Calculated properties

SevenNet-l3i5 (machine-learned potential) predicts that MgCdZn2S4 (R3m) (uniaxial strain ε = -2.4% along [11-20]) has a V/N of 22 A^3/atom.

DFT-PBEsol predicts that KNbS2 (P63/mmc) has a V/N of 20 A^3/atom. Measurements on KNbS2 (P63/mmc) find a volume of 19.65 Å³/atom (diffraction).

MACE-MPA-0 (machine-learned potential) predicts that Nb2C (Pnnm) has a V/N of 14 A^3/atom.

DFT-PBEsol predicts that La2TeSeO6F2 (P1) has a V/N of 19 A^3/atom.

r2SCAN+D3(BJ)-ATM gives ZnN6 (P21/c) (uniaxial strain ε = -0.75% along [010]) (remark: doubtful: the cell isn't fully relaxed) a V/N of 14 A^3/atom.

HISS+SOC predicts that SnGe7Si4 (P1) (-1.6% (001) biaxial strain) has a V/N of 22 A^3/atom.

r2SCAN+SOC predicts that t-lanthanum niobate (+1.6% (001) biaxial strain) has a V/N of 14 A^3/atom. Experimentally, unstrained LaNbO4 (C2/c) has a volume of 13.85 Å³/atom (diffraction).

r2SCAN+SOC predicts that Fr2SbIBr4 (I4mm) has a V/N of 45 A^3/atom.

hybrid DFT (HSE06) gives Hf3ZrZn2N2 (Cm) a V/N of 16 A^3/atom.

DFT-PBEsol gives In4N3P (P3m1) a V/N of 18 A^3/atom.

TPSS gives TiVGaAl (Pmmm) a V/N of 15 A^3/atom.

hybrid DFT (HSE06) gives Rb4AuCl3 (Pm-3m) a V/N of 39 A^3/atom.